Bi4Te3S3 [R-3m] | r2SCAN+rVV10 | net magnetic moment 0.00 μB/atom
orthorhombic perovskite InBiO$_{3}$ [Pna2$_{1}$] | hybrid DFT (HSE06) | theoretical band gap 4.23 eV
TiS$_{3}$ [P2$_{1}$/m], nonmagnetic calculation | r2SCAN+rVV10 | bulk modulus 44 GPa
Pd$_{2}$Mn [Pnma] | a learned potential, on slabs that it relaxed and DFT didn't | mean surface energy of the equilibrium shape, from slabs that a learned potential relaxed and DFT didn't 1.81 J/m² | share of the equilibrium shape on its main form of face, from slabs that a learned potential relaxed and DFT didn't 23 % | flatness of the equilibrium shape, from slabs that a learned potential relaxed and DFT didn't 1.001 | elongation of the equilibrium shape, from slabs that a learned potential relaxed and DFT didn't 1 | sphericity of the equilibrium shape, from slabs that a learned potential relaxed and DFT didn't 0.96
Ba8In8O19 [Cm] | the study of doping limits (r2SCAN, against HSE06's band edges) | n-type doping limit below the conduction-band bottom 0.50 eV | p-type doping limit above the valence-band top 1.07 eV
C$_{6}$H$_{18}$B$_{10}$O$_{2}$ [P$\bar{1}$], (001) facet | r2SCAN+rVV10 | surface energy 0.10 J/m2
TbNi3As2 [C2/m] | DFT (r2SCAN) (remark: 4f moments left out) | net magnetic moment 0.00 μB/atom
Ag$_{3}$NSeO$_{3}$ [R3c] | hybrid DFT (HSE06) | theoretical least direct gap 2.23 eV | theoretical band gap with spin-orbit coupling 2.03 eV | density 6.14 g/cm³ | energy above competing phases 334 meV/atom
CuKO [Cmcm] | DFT (r2SCAN) | volume 21.2 Å³/atom; vs experiment: CuKO (I-4m2): volume 19.82 Å³/atom (diffraction)
Zn4Al [R-3m], (01-18) surface | DFT (r2SCAN) | work function 4.17 eV
Cd$_{2}$HgS$_{3}$ [Cc] | G0W0 from r2SCAN (with r2SCAN's spin-orbit coupling added) | theoretical least direct gap by G0W0 with spin-orbit coupling 1.60 eV | theoretical excess of the least direct gap over the band gap by G0W0 with spin-orbit coupling 0.00 eV
BaLaZnRuO6 [P1] | hybrid DFT (HSE06) | theoretical band gap 2.65 eV